DFT results

HSE06 predicts that cubic IrPd7 (space group Fm-3m) has a calculated band gap of 0.00 eV.
HSE06 predicts that hexagonal HgCdSSe (space group P63mc) (keeping the HgZnSSe lattice) has a mean nearest-neighbour distance of 2.486 Å and a mean distance d_avg of the 4 nearest atoms from the Cd site of 2.521 Å.
MACE-MPA-0 (machine-learned potential) gives cubic YAu5 (space group F-43m) a polycrystalline longitudinal sound velocity of 3.118 km s⁻¹, a polycrystalline shear wave velocity of 1.330 km s⁻¹ and a Debye temperature from elastic wave velocities of 165.2 K.
r²SCAN0 predicts that orthorhombic Sr2CuAg3Te4 (space group C222) (remark: doubtful: it includes the strain energy of another functional's geometry) has an E_mix (ref. SrAg2Te2 and SrCu2Te2, both I4/mmm) of 15.50 meV/atom.
rVV10 predicts that orthorhombic Pd2Si (space group Immm) has a calculated band gap of 0.00 eV. As measured, Pd2Si (P-62m) has a band gap of 0 eV (a metal, no gap).
PET-OMAD-S (machine-learned potential) gives Be3ZnS2Se2 (space group R3m) (-1.5% biaxial strain in the (0001) plane) a strain energy of 4.176 meV/atom and a half-trace of the in-plane stress tensor (compression negative) of -2.720 GPa.
r2SCAN gives trigonal Mo2SSe2Te (space group P3m1) (keeping the Hf2SSe2Te lattice) a net spin moment of 0.67 μB/atom.
AM05 predicts that cubic ZrAuCuIn (space group F-43m) has a near-Fermi-level density of states (DOS, window half-width ≈ 0.2 eV) of 0.367 states/eV per atom and a mean Fermi velocity ⟨vF⟩ of 6.372 10⁵ m/s.
r2SCAN predicts that 1T-PdSe2 (at p = 20 GPa) (remark: without LO-TO splitting) has a top zone-centre optical mode of 261 cm⁻¹. In the lab, PdSe2 (orthorhombic puckered pentagonal layered, Pbca) at ambient pressure shows a highest zone-centre phonon of 271.5 cm⁻¹ (300 K, Raman).
PBEsol gives rhombohedral Cs3Rb2CuSb2 (space group R-3m) (+3% [0001]/[11-20] shear strain) a min. optical phonon freq. at Γ (imag. as negative) of 32.05 cm⁻¹, a mean high-frequency relative permittivity of 7.228 and a static refractive index n(0) averaged over directions of 2.688.
r2SCAN predicts that SnSiGe2 (space group P3m1) (+3% biaxial strain in the (0001) plane) has a strain along the (0001) plane normal of -0.803 %.
r2SCAN gives rhombohedral V6WO12 (space group R-3) a volume per atom of 10.1 Å^3/atom.
PBEsol predicts that tetragonal Cu2PtNiAl2 (space group P4mm) has a volume per atom of 12.7 Å^3/atom.
HSE06 gives orthorhombic OsPSb (space group Pmn21) a calculated band gap of 0.91 eV.
r2SCAN gives Cd2Zn2Se3Te (space group R3m) a ΔHf of -0.71 eV atom⁻¹.
PBEsol predicts that tetragonal Ti2MoNi (space group P4/mmm) has a bulk modulus of 175 GPa.